crystal	space group	case	theory	result	measured
CsRbMgCdSb2	Pm, monoclinic	superlattice with 2/2 periodicity	DFT (r2SCAN)	directional harmonic mean hole mass ⟨1/m_h*⟩⁻¹ 0.442 m_e; G_VRH 11.28 GPa; Hill-averaged Young's modulus 28.40 GPa; Poisson's ratio from the Hill-averaged bulk and shear moduli 0.259; longitudinal sound velocity v_l (polycrystalline) 2.737 km s⁻¹; polycrystalline transverse sound velocity 1.561 km s⁻¹	-
Heusler TiCo2Sn	Fm-3m	-	SOGGA	ΔH_f -0.46 eV per atom	formation enthalpy = -154 kJ/mol (powder, 298 K, high-temperature direct synthesis calorimetry)
ordered In2Se0.5S0.5	R-3m, rhombohedral	superlattice with 2/2 periodicity	DFT (r2SCAN)	ΔH_f -0.38 eV per atom	-
MoWSiGe3	Amm2, orthorhombic	superlattice with 1/1 periodicity	PET-MAD-S 1.6 (machine-learned potential)	ΔH_f -0.06 eV per atom	-
LaPt4	I4/mmm, tetragonal	-	hybrid DFT (HSE06)	volume per atom 19.0 Å³/atom	-
CdI2-type vanadium(IV) telluride	-	-	r2SCAN+D3(BJ)	DOS near E_F (about ±0.4 eV) 0.675 states/eV per atom; DOS spin polarization near E_F 71.59 %; maximum local spin moment 1.572 μ_B	-
Gd2B3C2	Cmmm, orthorhombic	-	HISS	DOS near E_F (about ±0.4 eV) 0.190 states/eV per atom; DOS spin polarization near E_F 13.48 %; maximum local spin moment 6.993 μ_B	-
AGS (AgGaS2)	P3m1, trigonal	-	DFT-PBEsol	volume per atom 18.4 Å³/atom	AgGaS2 (I-42d): volume = 21.30 Å³/atom (diffraction)
MgNbFe2	Fm-3m, cubic	-	HSE03	magnetic moment 1.27 μ_B/atom	-
Sr2Ca2NiCo3	Pmm2, orthorhombic	superlattice with 1/1 periodicity	DFT (LDA)	DOS near E_F (about ±0.4 eV) 1.121 states/eV per atom; DOS spin polarization near E_F -34.28 %; maximum local spin moment 0.789 μ_B	-
AgScS2	I-42d, tetragonal	-	hybrid DFT (HSE06)	density ρ 3.680 g/cm³; mean nearest-neighbour distance 2.482 Å; cell parameter a 5.801 Å; lattice constant c 11.63 Å; average distance between Sc and its 4 nearest neighbours 2.448 Å	-
WC-type ruthenium monoboride	-	-	AM05	ΔH_f -0.37 eV per atom	-